| Crystal | Space group | System | lab value | Functional | Result |
|---|---|---|---|---|---|
| cubic LuRu₂Sn | Fm3̄m | - | - | PET-OMAD-S (machine-learned potential) | cell volume per atom 17 Å3/atom |
| B2 cobalt aluminide | - | - | Young's modulus 300 GPa | PBEsol | mean density of states in a window of roughly ±0.2 eV centred on EF 0.406 states/eV per atom; GH 118.9 GPa; E_Hill 296.4 GPa; C11 303.9 GPa; C12 139.7 GPa; C44 152.4 GPa |
| K2HgO2 | I4/mmm | - | - | PBEsol | wavenumber of the lowest-lying optical phonon at the Brillouin zone centre (negative if imaginary) 80.74 cm⁻¹; Tr(κL)/3 at room temperature 2.791 W/mK; phonon thermal conductivity perpendicular to the c-axis at room temperature 2.482 W/mK; κph ∥ c at room temperature 3.409 W/mK; average lattice thermal conductivity of the isotopically pure crystal at room temperature 2.805 W/mK |
| Ta2RuCu | P4mm | - | - | PET-OMAD-S (machine-learned potential) | ΔHf -0.1 eV atom⁻¹ |
| trigonal NaLi₅Sb₂ | P3m1 | - | - | revPBE | calculated band gap 0.7 eV |
| tetragonal Hf₂Ge | I4/mcm | - | - | PBE | cell volume per atom 20 Å3/atom |
| hexagonal Nb₂AsP | P6̄m2 | - | - | PBEsol | calculated density 7.413 g/cm^3; ⟨dNN⟩ 2.546 Å; unit cell dimension a 3.332 Å; c 6.797 Å; ⟨dNN⟩ (Nb site, 6-fold coordination) 2.567 Å |
| B1 lead telluride | - | - | Poisson's ratio 0.256 (isotropic average of measured elastic constants), longitudinal speed of sound 2900 m/s, or 2.9 km/s (NaCl type), transverse speed of sound 1559 m/s, Debye temperature 130 K (calorimetric) | PBEsol | Voigt-Reuss-Hill Poisson ratio ν_VRH 0.248; longitudinal wave velocity of the polycrystalline aggregate 3.126 km s⁻¹; shear sound speed (polycrystalline) 1.810 km s⁻¹; θD from elastic constants 185.7 K |
| cubic strontium sulfide | Fm3̄m | in the unit cell of CaS | unstrained SrS (phase not stated): smallest direct gap 4.83 eV (2 K, at X) | HSE06@PBE | calculated lowest direct band-gap energy E_dir 3.488 eV |
| fluorite-type CoSi2 | Fm-3m | at 8 GPa | CoSi2 (Fm-3m) at ambient pressure: volume 12.87 Å³/atom (diffraction) | AM05 | cell volume per atom 12 Å3/atom |
| gallium arsenide | - | under 2 GPa | GaAs (F-43m): a = 5.65 Å (unstrained); GaAs (zincblende, F-43m) at ambient pressure: density 5.32 g/cm³ (300 K) | PBEsol | unit cell dimension a 5.612 Å; calculated density 5.437 g/cm^3; ⟨dNN⟩ 2.430 Å; shortest Ga–X distance (X in the first shell) 2.430 Å; longest Ga–X distance (X = first-shell neighbor) 2.430 Å; ΔV/V -2.760 % |
| rhombohedral NaNCO | R3m | (0001) in-plane biaxial strain of +1.5% | - | PBEsol | effective mass of electrons 0.65 m0 |